Calculated properties

Measurements on Na2Ti2As2O (I4/mmm) find a = 4.081, c = 15.331 Å (anti-K2NiF4 type, 310 K, powder neutron diffraction).
Task: estimate the HSE06+D3 result for tetragonal Na2Ti2As2O (I4/mmm).
Answer: lattice constant a 4.000 Å and lattice constant c 14.718 Å

In the lab, Ti4O7 (P-1) shows a formation enthalpy of -3389.6 kJ/mol (298 K).
Q: What does HSEsol give for triclinic tetratitanium heptaoxide (P-1)?
A: The formation energy is -3.2 eV per atom.

Q: What does vdW-DF-cx give for tetragonal Na2MnGe2Se6 (I4/mcm) (remark: in its own antiferromagnetic order)?
A: The magnetic moment is 0.0 μB per atom.

In experiments on Mg2Sn (Fm-3m), the electronic permittivity is 15.5.
Task: estimate the r2SCAN with spin-orbit coupling result for antifluorite dimagnesium stannide (Fm-3m) (on the r2SCAN structure) (remark: by independent particles and with the shift to HSE06's gap).
Answer: electronic permittivity 15.5

Q: What does r²SCAN give for α-sodium tetrathioantimonate?
A: The formation energy is -0.9 eV per atom.

Measurements on K2Mg(CO3)2 (R-3m) find a bulk modulus of 57 GPa (single crystal, synchrotron single-crystal XRD in a diamond-anvil cell).
Task: estimate the revPBE+D3, Reuss's bound, as under hydrostatic pressure result for rhombohedral dipotassium magnesium dicarbonate (R-3m).
Answer: bulk modulus 47 GPa

Q: What does HSEsol give for trigonal chromium heminitride (P-31m)?
A: The magnetic moment is 0.0 μB per atom.

Q: What does PBE0 give for cubic cobaltosic oxide (remark: the highest polar mode's)?
A: The TO phonon at Γ is 686 cm⁻¹.

When AgAlTe2 (I-42d) is measured, the band gap is 2.3 eV.
Q: What does PBEsol with ACBN0's U's give for chalcopyrite silver aluminum ditelluride (on the r2SCAN+rVV10 structure)?
A: The calculated band gap is 1.9 eV.

Measurements on CsPbI3 (Pnma) find a volume of 44.39 Å³/atom (293 K, diffraction).
Q: What does PBE give for γ-CsPbI3 (Pnma)?
A: The volume is 50 Å³ per atom.

In experiments on KTaO3 (Pm-3m), the smallest direct gap is 4.15 eV (295 K, spectroscopic ellipsometry).
Task: estimate the BEEF-vdW result for perovskite potassium metatantalate.
Answer: calculated least direct gap 2.85 eV

Measurements on SbTeI (C2/m) find a formation enthalpy of -55.9 kJ/mol (at 298 K, by electromotive force measurements).
Q: What does r2SCAN, corrected for spin-orbit coupling give for monoclinic antimony telluride iodide (C2/m)?
A: The formation energy is -0.3 eV per atom.

Q: What does optB86b-vdW give for orthorhombic BaV2O6·H2O (P2_12_12_1)?
A: The lattice constant a is 7.362 Å, the lattice constant b is 8.990 Å and the lattice constant c is 9.751 Å.

Q: What does BLYP give for zircon-type thulium(III) phosphate (remark: the highest polar mode's)?
A: The TO phonon at Γ is 994 cm⁻¹.

In the lab, CoF2 (P42/mnm) shows a bulk modulus of 102 GPa.
Q: What does BLYP give for rutile cobaltous fluoride?
A: The bulk modulus is 96 GPa.

Task: estimate the r2SCANh result for cubic Cr23C6 (Fm-3m).
Answer: spin moment of Cr 3.46 μB

As measured, K2Si4O9 (P63/m) has a volume of 12.00 Å³/atom (diffraction).
Q: What does PET-MAD (a learned potential that was trained on r2SCAN), at its own relaxed structure and not DFT's give for K2Si4O9 (P63/m)?
A: The volume is 12 Å³ per atom.

In the lab, BaFeSi4O10 (P4/ncc) shows a bulk modulus of 62 GPa (gillespite I (tetragonal), single crystal, isothermal, static compression).
Q: What does LDA, Reuss's bound, as under hydrostatic pressure give for gillespite I (BaFeSi4O10)?
A: The bulk modulus is 89 GPa.

Measurements on SnS2 (P-3m1) find a = 3.62, c = 5.85 Å (CdI2 type).
Task: estimate the OFR2 result for 2H-SnS2 (P-3m1).
Answer: lattice constant a 3.655 Å and lattice constant c 6.103 Å

When Mg10Si3O14(OH)4 (superhydrous B, Pnnm) is measured, the bulk modulus is 153.83 GPa (Hill average of single-crystal elastic constants).
Task: estimate the revPBE result for orthorhombic Mg10Si3O14(OH)4 (Pnn2).
Answer: bulk modulus 127 GPa

Task: estimate the HSE06, corrected for spin-orbit coupling result for orthorhombic caesium tin iodide (Pnma) (remark: it relaxed far from the starting structure).
Answer: calculated least direct gap 0.86 eV

Q: What does PBE give for reedmergnerite (NaSi3BO8)?
A: The elastic constant C33 is 107 GPa, the elastic constant C44 is 55.6 GPa and the elastic constant C66 is 34.7 GPa.

Task: estimate the HSEsol result for cubic scandium(III) fluoride (Pm-3m).
Answer: elastic constant C33 269 GPa, elastic constant C44 19.2 GPa and elastic constant C66 19.2 GPa

When Ba2B10O17 (P-1) is measured, the volume is 10.64 Å³/atom (296 K, diffraction).
Q: What does vdW-DF3-opt2 give for triclinic Ba2B10O17 (P-1)?
A: The volume is 11 Å³ per atom.

Q: What does LDA give for monoclinic tantalum(III) chloride (C2/m)?
A: The lattice constant a is 5.986 Å, the lattice constant b is 9.597 Å, the lattice constant c is 6.208 Å and the cell angle β is 105.96 degrees.

Task: estimate the PBE result for orthorhombic La-4310 (Cmce) (remark: in its own antiferromagnetic order).
Answer: magnetic moment 0.0 μB per atom

Q: What does LDA give for pyrochlore yttrium dititanate (remark: the highest of several)?
A: The LO phonon at Γ is 734 cm⁻¹.

Experimentally, YCrO4 (I41/amd) has a volume of 13.17 Å³/atom (diffraction).
Q: What does revPBE give for zircon-type yttrium chromate(V)?
A: The volume is 14 Å³ per atom.

When Os (P63/mmc) is measured, the volume is 13.99 Å³/atom (diffraction).
Task: estimate the r²SCAN result for Os (P63/mmc).
Answer: volume 14 Å³ per atom

In the lab, LiBr (Fm-3m) shows a zone-centre LO phonon of 325 cm⁻¹ (NaCl type, infrared reflectivity oscillator fit).
Q: What does PBEsol give for rock salt lithium bromide?
A: The highest phonon at Γ with LO-TO splitting is 337 cm⁻¹ and the LO phonon at Γ is 337 cm⁻¹.

Measurements on Th3N4 (R-3m) find a volume of 16.96 Å³/atom (diffraction).
Task: estimate the vdW-DF-cx result for rhombohedral trithorium tetranitride (R-3m).
Answer: volume 17 Å³ per atom

Experiment gives BeS (F-43m) a formation enthalpy of -233 kJ/mol (298 K, thermochemical tables).
Task: estimate the PET-OMat (a learned potential that was trained on PBE), at its own relaxed structure and not DFT's result for zinc blende beryllium monosulfide (F-43m).
Answer: formation energy -1.1 eV per atom